Computed values

| formula | space group | case | theory | result | experimental value |
|---|---|---|---|---|---|
| YFeC | P4₂/mmc, no. 131 | Co_Fe defect, 1 out of 8 | PBEsol | density of states within about 0.4 eV of the Fermi energy 0.733 states/eV per atom; spin polarisation in the vicinity of the Fermi level -31.05 %; total spin magnetic moment of the cell 8.277 μ_B; highest spin moment of any atom 1.330 μ_B | - |
| Ca₂Au₃Zn₄Al | P4̄m2, no. 115 | Al_Au⁰ defect (5-fold site), 30-atom supercell | SCAN+rVV10 | density of states within about 0.4 eV of the Fermi energy 0.402 states/eV per atom | - |
| Ge₃Si₂C | I4̄m2, no. 119 | V_Ge⁰ defect (next to 4 Si), 54-atom supercell | PBEsol | density of states within about 0.4 eV of the Fermi energy 0.142 states/eV per atom | - |
| Co | Fm-3m | - | PBEsol | density of states within about 0.4 eV of the Fermi energy 1.132 states/eV per atom; spin polarisation in the vicinity of the Fermi level -61.34 %; highest spin moment of any atom 1.656 μ_B | Co (cubic close-packed (fcc), nanocrystalline, Fm-3m): ordered moment 1.8 μB (film, 21.6 nm, for Co, 300 K, SQUID magnetometry) |
| Pd₂Ge | P31m, no. 157 | In_Ge defect (site 1 of 2), 1 out of 9 | HSE06 | density of states within about 0.4 eV of the Fermi energy 0.212 states/eV per atom | - |
| PtAg₃ | Pm3̄m, no. 221 | Au_Pt defect, 1 out of 8 | HSE06 | density of states within about 0.4 eV of the Fermi energy 0.209 states/eV per atom | - |
| Pt₅Ag | P4/mmm, no. 123 | V_Pt⁰ defect (site 1 of 3), 24-atom supercell | r2SCAN | density of states within about 0.4 eV of the Fermi energy 1.004 states/eV per atom | - |
| CaRh2Ge2 | P4/nmm | neutral Ca vacancy, 30-atom cell | AM05 | density of states within about 0.4 eV of the Fermi energy 0.456 states/eV per atom | - |
| Pd₅Al₃ | Pbam, no. 55 | Cd_Pd defect (next to 6 Al and 7 Pd), 10% Cd-doped | optB86b-vdW | density of states within about 0.4 eV of the Fermi energy 0.354 states/eV per atom | - |
| HfZrCr4 | F-43m | V substituting for Cr, 1 in 16 | LDA | density of states within about 0.4 eV of the Fermi energy 0.857 states/eV per atom | - |
| 6R-TaS₂ | - | - | rVV10 | density of states within about 0.4 eV of the Fermi energy 0.539 states/eV per atom | - |
| La₃Ru₂Zn₉ | C2/m, no. 12 | Y_La defect (17-fold site), 1 out of 6 | HSE06 | density of states within about 0.4 eV of the Fermi energy 0.515 states/eV per atom | - |
| YPdGa₂ | Cmcm, no. 63 | Pd_Y⁰ defect, 32-atom supercell | PBEsol | density of states within about 0.4 eV of the Fermi energy 0.447 states/eV per atom | - |
| Ba₂AgZn₄Al₃ | P4̄m2, no. 115 | - | HSE06 | density of states within about 0.4 eV of the Fermi energy 0.429 states/eV per atom | - |
| TiMo₃Te₈ | P6̄m2, no. 187 | - | HSE06 | density of states within about 0.4 eV of the Fermi energy 0.119 states/eV per atom | - |
| delafossite PtCoO₂ | - | Sn_Co defect, 1 out of 7 | PBEsol | density of states within about 0.4 eV of the Fermi energy 0.372 states/eV per atom | - |
| Nb₅BSi₃ | P6₃/mcm, no. 193 | Al_B defect, 1 out of 4 | OFR2 | density of states within about 0.4 eV of the Fermi energy 0.462 states/eV per atom | - |
| ScTiO | P4/nmm | neutral Sc vacancy, 24-atom cell | r2SCAN | density of states within about 0.4 eV of the Fermi energy 0.641 states/eV per atom | - |
| CaScGa | P4/nmm, no. 129 | Nᵢ⁰ defect, 24-atom supercell | HSE06 | density of states within about 0.4 eV of the Fermi energy 0.536 states/eV per atom | - |
| Y2ZnIn | Fm-3m | - | r2SCAN+D3(BJ)-ATM+SOC | density of states within about 0.4 eV of the Fermi energy 0.606 states/eV per atom | - |
| Y₃IrNi₂Al₃ | P31m, no. 157 | Alᵢ⁰ defect, 27-atom supercell | vdW-DF2 | density of states within about 0.4 eV of the Fermi energy 0.619 states/eV per atom | - |
| half-Heusler MgCuSb | - | - | LDA | density of states within about 0.4 eV of the Fermi energy 0.152 states/eV per atom | - |
| ZrPtSi₂ | Cmcm, no. 63 | - | LDA | density of states within about 0.4 eV of the Fermi energy 0.257 states/eV per atom | - |
| Pt₇Ag₅ | P2/m, no. 10 | - | PBEsol | density of states within about 0.4 eV of the Fermi energy 0.863 states/eV per atom | - |